r2SCAN gives SiC (space group P-6m2) a density of states within about 0.2 eV of the Fermi level of 0.270 states/eV per atom and a mean Fermi velocity of 11.41 10⁵ m/s.

r2SCAN predicts that Ta₂NbN₃ (space group R32) (+1.6% equibiaxial strain in (101̄0), other strain components zero) (remark: without LO-TO splitting) has a highest zone-center phonon frequency of 566 cm-1.

revTPSS gives cadmium antimonide (space group Pbca) (remark: doubtful: the gap is so narrow that the bands may be crossed or inverted) a calculated band gap of 0.10 eV. When it is measured, the band gap is 0.46 eV (298 K).

PET-OMat-S (machine-learned potential) predicts that CdZnO₂ (space group P3m1) ((0001)-plane biaxial strain: -1%) has a volume of 14.5 Å³/atom.

PBE gives Li₄CaN₂ (space group I4₁/amd) a mean electron effective mass of 0.31 m_e.

MACE-MPA-0 (machine-learned potential) gives Ni₃Pd₃Sn₂ (space group Pmm2) a shear modulus (Hill average) of 42.13 GPa and a Young's modulus (Hill average) of 115.4 GPa.

PBE+U predicts that NaCoVF₆ (space group P321) has a lattice constant a of 9.187 Å and a lattice constant c of 4.571 Å.

MACE-MPA-0+D3(BJ) (machine-learned potential) predicts that Sn₂GeSiO₈ (space group C2) ((001)-plane biaxial strain: -1.5%) has a volume of 15.8 Å³/atom.

PBEsol gives Zr2SiN3 (space group P-3m1) a density of 6.707 g/cm³, a mean distance to the nearest neighbour of 2.091 Å, a lattice constant a of 2.992 Å, a lattice constant c of 8.064 Å and a mean distance from the Si site to its 6 nearest neighbours of 1.994 Å.

LDA predicts that Mo2SSeTe2 (space group P3m1) (-1% biaxial strain in the (0001) plane) has an energy relative to the unstrained cell of 2.961 meV/atom and a mean in-plane stress, positive in tension of -2.245 GPa.

rev-vdW-DF2 predicts that W₂SeTe₃ (space group P3m1) (uniaxial [11̄00] strain of -1.5%) has a mean transverse strain of 0.282 %.

PBE predicts that Fe₂Ti₄Ge₅ (space group Ibam) has a lattice constant a of 7.902 Å, a lattice constant b of 16.38 Å and a lattice constant c of 5.068 Å.

LDA predicts that H₂CdO₂ (space group P3̄m1) has a volume of 9.0 Å³/atom. When H2CdO2 (Cm) is measured, the volume is 9.85 Å³/atom (diffraction).

PBEsol predicts that AlNiCu (space group P3m1) has a density of 6.846 g/cm³, a mean distance to the nearest neighbour of 2.458 Å, a lattice constant a of 2.649 Å, a lattice constant c of 5.956 Å and a mean distance from the Al site to its 12 nearest neighbours of 2.576 Å.

PBE predicts that SmLa3Ni4Si4 (space group P4mm) has a lattice constant a of 4.143 Å and a lattice constant c of 13.77 Å.

r2SCAN gives cadmium tin arsenide (space group P3m1) (3 GPa) a density of states within about 0.2 eV of the Fermi level of 0.143 states/eV per atom.

PBE+U predicts that Gd₂Ni₃GeSi (space group P2₁/c) has a lattice constant a of 6.728 Å, a lattice constant b of 6.101 Å, a lattice constant c of 12.12 Å and a β of the conventional cell of 90.60 °.

PBE predicts that Nb₄SiCN₂ (space group C2/m) (+4.5% equibiaxial strain in (001), other strain components zero) has a density of states within about 0.2 eV of the Fermi level of 0.434 states/eV per atom, an energy relative to the unstrained cell of 82.91 meV/atom and a mean in-plane stress, positive in tension of 19.36 GPa.

SevenNet-0 (machine-learned potential) predicts that Mg₂TlAlI₈ (space group Cmmm) has a volume of 39.2 Å³/atom.

PBEsol predicts that Li₂NbBiO₆ (space group R3) has an elastic constant C33 of 103.1 GPa, an elastic constant C44 of 16.87 GPa, a Poisson's ratio (Hill average) of 0.319, a longitudinal speed of sound in a polycrystal of 4.327 km/s, a transverse speed of sound in a polycrystal of 2.230 km/s and an elastic Debye temperature of 326.6 K.

PET-OMat-S (machine-learned potential) predicts that Nb2CAs MAX phase (space group P63/mmc) (+2.4% biaxial strain in the (0001) plane) has a volume of 15.0 Å³/atom.

PBE predicts that LaFe₃Sn₂ (space group P6/mmm) has a net magnetic moment of 1.02 μB/atom.

WC predicts that Fe₂GaO₄ (space group Imma) ((100)-plane biaxial strain: +0.5%) has a largest spin moment on one atom of 3.639 μB.

PBEsol predicts that rock-salt sodium hydride (uniaxial [001] strain of +2.4%) (remark: doubtful) has a hole mass (harmonic mean over directions) of 1.398 m_e.